Computed values

Within r2SCAN+SOC, the (1 0 0) monoclinic Y₂Sc₂InN₅ surface (C2/m) (4.8 Å thick) (remark: doubtful: it includes the strain energy of another functional's geometry) is found to have a surface energy of 2.96 J/m2. Within PBEsol, the (0 0 1) orthorhombic Fe₂CoNi surface (Cmcm) (8.1 Å thick) is found to have a magnetic moment of 1.98 μB/atom. The (111) surface of L12 ScAl3 (Pm-3m) (11.8 Å film) was studied in r²SCAN, where its density of states within about 0.2 eV of the Fermi level equals 0.426 states/eV per atom. Within r²SCAN, the (112̄0) rhombohedral ordered Sc₀.₅In₀.₅N surface (R3̄m) (14.8 Å thick) is found to have a theoretical band gap of 0.81 eV. the (0001) ilmenite-type MgSnO₃ surface (4.8 Å thick) was studied in MACE-MPA-0 (machine-learned potential), where its surface energy equals 0.95 J/m2. the (1 0 0) orthorhombic TaNi₃ surface (Pmmn) (8.5 Å thick) was studied in r²SCAN (remark: doubtful: it includes the strain energy of another functional's geometry), where its surface energy equals 2.52 J/m2. Within SevenNet-0 (machine-learned potential), monoclinic ordered Ge₀.₈Si₀.₂ (C2/m) is found to have a volume of 22.8 Å³/atom. A two-dimensional crystal of rhombohedral Bi₂Se₃ (layer number N = 1) was studied in r2SCAN+D3(BJ), where its cleavage energy equals 0.31 J/m2. the (0 1 0) orthorhombic HfZrTiN₃ surface (Imm2) (6.7 Å thick) was studied in PBEsol, where its mean distance to the nearest neighbour equals 2.142 Å, its distance between the film's outermost nuclei equals 4.608 Å and its shortest distance between two atoms equals 2.024 Å. tetragonal CaAl₂ (I4₁/amd) was studied in r2SCAN+D3(BJ), where its density of states within about 0.4 eV of the Fermi level equals 0.467 states/eV per atom. Within PBEsol, PtNiGe2 (P21/m) is found to have a density of states within about 0.2 eV of the Fermi level of 0.351 states/eV per atom. NiAl2 (P-3m1) was studied in PBEsol (remark: doubtful), where its mean Fermi velocity equals 5.814 10⁵ m/s. Within PBE, a neutral vacant hafnium site in monoclinic ordered Hf₀.₅Ti₀.₅O₂ (P2₁) (24-atom supercell) is found to have a net spin moment of the cell of 4.001 μB and a largest spin moment on one atom of 0.685 μB. Experimentally, WS2 (R3m) has an ionisation energy of 5.74 eV (film, 1 layer). A sheet of 2H-WS2 (P63/mmc) (3 layers) was studied in rev-vdW-DF2, where its ionization potential equals 5.43 eV. As measured, SrSe (Fm-3m) has a static permittivity of 8.5. rock-salt SrSe (Fm-3m) was studied in PBEsol, where its static dielectric constant equals 11.5. the (112̄0) α-LiAlO₂ surface (R3̄m) (14.0 Å thick) was studied in PBE+D3(BJ), where its theoretical smallest direct gap equals 3.697 eV.